[r²SCAN+rVV10] tetragonal BiTeS2O (P4/nmm): ΔH_f = -0.60 eV/atom
[N12] monoclinic CdGeBr4 (C2/m), sheet, 1L: calculated E_g^dir = 3.166 eV
[DFT-PBEsol] monoclinic Cs4IrO4 (C2/m): ΔH_f = -1.22 eV/atom
[vdW-DF3-opt2] tetragonal ZrW4Mo5 (110) surface (P4/mmm), 6.7 Å thick film (remark: doubtful): D(E) averaged from about 0.2 eV below to about 0.2 eV above E_F = 1.053 states/eV per atom
[HISS] cubic Cs2RbFeF6 (Fm-3m): net spin moment = 0.50 μB/atom
[HISS] rhombohedral Zn7S2Te5 (R3m): bulk modulus B = 57 GPa
[DFT-r2SCAN] LaRuFeP2 (I-4m2): calculated E_g = 0.00 eV
[DFT-r2SCAN] CoGeO3 (C2/c) (remark: doubtful: the cell isn't fully relaxed): atomic volume = 11.0 Å^3/atom [experiment: volume = 11.11 Å³/atom (diffraction)]
[DFT-r2SCAN] hexagonal V3C2Si (P63/mmc): D(E) averaged from about 0.4 eV below to about 0.4 eV above E_F = 0.666 states/eV per atom
[PET-MAD-S 1.6 (machine-learned potential)] tetragonal La2Au2Ga (100) surface (P4/mbm), 3.9 Å thick film: surface energy per unit area = 1.03 J/m2
[DFT-r2SCAN] hexagonal CaCo6As4 (P-6m2), substitutional Rh on the Co site (RhCo) (11-fold site), 1 of 18 replaced: unit-cell parameter a = 6.787 Å, length of lattice vector c = 3.629 Å, average distance from the impurity site to the 11 nearest atoms = 2.636 Å, volume change per atom = 1.145 %
[DFT-r2SCAN] HfCu2Si2 (I4/mmm), (100) surface, 3.7 Å film: mean NN distance = 2.395 Å, film thickness t from the outermost nuclear positions = 2.071 Å, minimum distance between any two atoms = 2.323 Å